Benchmark for C6H6N4O2 (P-1)

Volume: calculated: HSE06+D3 9.207 Å³/atom; SevenNet-0+D3(BJ) (machine-learned potential) 9.322 Å³/atom; rVV10 9.085 Å³/atom; r2SCAN+D3(BJ)-ATM 9.066 Å³/atom; PET-OMat-S+D3(BJ) (machine-learned potential) 9.224 Å³/atom; r2SCAN+rVV10 8.88 Å³/atom; r2SCAN+D3(BJ) 8.977 Å³/atom; PET-OMAD-S+D3(BJ) (machine-learned potential) 8.8 Å³/atom | expt.: 9.31 Å³/atom (153 K, diffraction)